Computed values

BaSiN2 (Cmce, no. 64) (gap: HSE06, wavelength: 589, thickness: 500) was studied in r²SCAN with independent particles and HSE06's gap, where absorption reaches 1 per μm (remark: by direct transitions alone, 0.34 eV above the indirect gap), where its photon energy at α = 1 × 10⁴ cm⁻¹ equals 4.49 eV.
Within r²SCAN+U, a neutral vanadium-site vacancy in Fe3CrV4O16 (C2, no. 5) is found to have a net magnetic moment of the vacancy supercell relative to the pristine supercell of 1 μB.
Within r2SCAN, the Ti3CuO (0 1 0) surface (Cmcm, no. 63) is found to have a work function of 3.8 eV.
the Nb8Rh (10-10) surface (R-3, no. 148) was studied in r2SCAN, where its work function equals 4.4 eV.
Within r2SCAN, Ca3Ni4Si4 (I-43m, no. 217) is found to have a B0 of 104 GPa.
AuInSe2 (I-42m, no. 121) (temperature: 300, doping: 20) was studied in r²SCAN's bands with HSE06's correction to the gap (with spin-orbit coupling), where its calculated band gap with SOC (negative for band overlap) equals 2.24 eV.
β-LiGaO2 was studied in DD-RSH-CAM, where its calculated Eg (DD-RSH-CAM) equals 7.17 eV. Measurements on LiGaO2 (Pna21) find a band gap of 5.6 eV (orthorhombic).
Within r²SCAN+rVV10, Na24Er7InBr48 (P-1, no. 2) is found to have a calculated density of 4.17 g/cm³ and an energy above the lowest-energy combination of other phases of 9 meV atom⁻¹.
Ag2InF6 (P4_2/mnm, no. 136) was studied in HSE06, where its calculated density equals 5.31 g/cm³ and its energy above the lowest-energy combination of other phases equals 48 meV atom⁻¹.
Within G₀W₀@r²SCAN, with the vacuum from r²SCAN, the BiScO4 (1 0 0) surface (P2/c, no. 13) (atoms: as cut) is found to have a quasiparticle ionisation energy (IE) from G_0W_0 of 6.39 eV and an electron affinity χ at the G_0W_0 level of 3.69 eV.
Within r²SCAN+rVV10, against HSE06's band edges, the Pd interstitial in Ag2MgGeSe4 (I-4, no. 82) is found to have a defect donor level below the conduction band edge of 1.36 eV and a distance of the deepest charge transition level from the closer band edge of 0.22 eV.
Within PBEsol, Co4GaGe3 (R3, no. 146) is found to have a net spin moment of 0.1 μ_B/atom.
Within HSE06, Zn3Al2Te6 (R3, no. 146) is found to have a calculated electronic band gap of 2.4 eV.
Within r2SCAN, TlPO3 (P-42_1c, no. 114) is found to have a B0 of 26 GPa.
Ca2In2S5 (P-3m1) was studied in r2SCAN, where its ε_elec from r2SCAN equals 5.06.
Pb4GeTeS4 (R3m) was studied in r²SCAN+rVV10, where its formation energy equals -0.5 eV per atom.
Zn5In2S8 (I-4m2, no. 119) was studied in HSE06, where its calculated smallest direct gap equals 2.64 eV and its calculated band gap with SOC equals 2.62 eV. Experimentally, Zn5In2S8 (P3m1) has a band gap of 2.88 eV (powder, diffuse reflectance).
MgInGaS4 (P4_122, no. 91) was studied in r2SCAN, where its shear modulus of elasticity equals 38 GPa and its Young's modulus equals 98 GPa.
Na4CoO3 (Cc, no. 9) was studied in r²SCAN+U, where its shear modulus of elasticity equals 22 GPa and its Young's modulus equals 58 GPa.
the CaNi4O6 (0 1 1) surface (Cmcm, no. 63) was studied in r2SCAN, where its specific surface energy equals 1.5 J m-2.
the Ta2Ge (1 0 3) surface (I4/mmm, no. 139) was studied in r2SCAN, where its specific surface energy equals 1.9 J m-2.
Within r²SCAN+U, Ba2NiWO6 (Fm-3m, no. 225) is found to have a shear modulus of elasticity of 77 GPa and a Young's modulus of 196 GPa.
The (100) surface of Tl2GeTe5 (P4/mbm) was studied in RPBE (remark: relaxed again to a volume 16% larger than its try's), where its Ead of H using RPBE equals 0.61 eV.
the ThSi2-type YSi2 (1 1 2) surface (I4_1/amd, no. 141) (slab: large) was studied in RPBE, where its DFT-RPBE OH adsorption energy equals -0.58 eV.